DFT results

When Co2PtIr2Al3 (Pmm2) (on the lattice of Co2PtNi2Al3) is calculated with PBEsol, the density of states within about 0.2 eV of the Fermi level is 0.733 states/eV per atom, the spin polarisation near the Fermi level is -3.68 % and the largest spin moment on one atom is 0.180 μB.
We ran PET-OMat-S (machine-learned potential) on Ta2NbC3 (I4/mmm) and found that its energy relative to the Cmcm order is -0.514 meV/atom.
When SrPdFeAl5 (Imm2) is calculated with PET-OMat-S (machine-learned potential), the formation energy is -0.41 eV per atom.
We ran r2SCAN+D3(BJ) on CuAsO4 (C2/m) (remark: doubtful) and found that its electron effective mass is 5.09 electron masses.
We ran MACE-MPA-0 (machine-learned potential) on CrNi2 (Pnma) and found that its volume is 11.1 Å³ per atom.
We ran SevenNet-l3i5 (machine-learned potential) on LiKPb2Cl6 (R3) and found that its lowest optical phonon at the zone centre (negative if imaginary) is 44.62 cm⁻¹.
When Nb11Ta (Cmmm) (at a pressure of 3 GPa) is calculated with MACE-MPA-0 (machine-learned potential), the volume is 17.9 Å³ per atom.
When ZrMo5 (Cmmm) is calculated with r2SCAN, the density is 9.608 g/cm³, the mean distance to the nearest neighbour is 2.743 Å, the lattice constant a is 4.514 Å, the lattice constant b is 9.666 Å, the lattice constant c is 4.523 Å and the mean distance from the Zr site to its 8 nearest neighbours is 2.804 Å.
When BiVAs2 (R3m) is calculated with HSE06, the density of states within about 0.2 eV of the Fermi level is 0.602 states/eV per atom and the mean Fermi velocity is 4.753 10⁵ m/s.
When Cs2Te3 (Cmc21) (-2% uniaxial strain along [100]) is calculated with PBEsol, the volume is 42.3 Å³ per atom.
When ScC2 (C2/m) is calculated with SCAN+rVV10, the density of states within about 0.2 eV of the Fermi level is 0.092 states/eV per atom.
We ran PET-OMat-S (machine-learned potential) on SnSi7 (R-3m) and found that its volume is 21.9 Å³ per atom.
When Fe5B2 (Cmmm) is calculated with rVV10, the computed band gap is 0.00 eV.
We ran r2SCAN on Cu2InSn (Pmc21) and found that its density is 8.424 g/cm³, its mean distance to the nearest neighbour is 2.604 Å, its lattice constant a is 4.107 Å, its lattice constant b is 5.241 Å, its lattice constant c is 6.606 Å and its shortest distance from Sn to another atom is 2.699 Å.
We ran HSE06 on tetragonal diplatinum silicide (-2% uniaxial deformation along [110]) and found that its density of states within about 0.2 eV of the Fermi level is 0.196 states/eV per atom, its mean Fermi velocity is 13.17 10⁵ m/s, its energy relative to the unstrained cell is 9.127 meV/atom and its uniaxial stress, positive in tension is -9.121 GPa.
We ran SCAN on FrK2NbO4 (I-42m) (under +1.5% shear between [110] and [001]) and found that its computed smallest direct gap is 4.091 eV.
When C5H4Br2OS2 (C2/c) is calculated with r2SCAN+D3(BJ), the volume is 14.8 Å³ per atom. In experiments on C5H4Br2OS2 (C2/c), the volume is 15.00 Å³/atom (100 K, diffraction).
We ran LDA on 15R-zinc sulphide and found that its volume is 18.7 Å³ per atom. Measurements on it find a volume of 19.85 Å³/atom (15-layer polytype, diffraction).
When Fe3Co3Pt2 (Fmmm) is calculated with r2SCAN (remark: doubtful: it relaxed to a cell whose proportions differ from the given one's by over 8%), the magnetic moment is 1.95 μB per atom.
When Cd3STe2 (Imm2) is calculated with PBEsol, the electron effective mass is 0.06 electron masses.
When NaLiV3O7 (Fmmm) is calculated with PBE+U, the largest spin moment on one atom is 0.990 μB.
We ran PBEsol on β-CuCNS (P63mc) (-2.4% uniaxial deformation along [1-100]) and found that its hole mass (harmonic mean over directions) is 0.772 m_e, its energy relative to the unstrained cell is 1.199 meV/atom and its uniaxial stress, positive in tension is -0.887 GPa.
When scheelite scandium vanadate (-0.8% uniaxial deformation along [110]) is calculated with HSE06, the computed band gap is 4.02 eV. Experiment gives unstrained ScVO4 (I41/amd) an optical gap of 3.49 eV (77 K, lowest band of the luminescence excitation spectrum).
We ran LAK on Sn4TiSe8Te2 (P3m1) and found that its density of states within about 0.4 eV of the Fermi level is 0.264 states/eV per atom.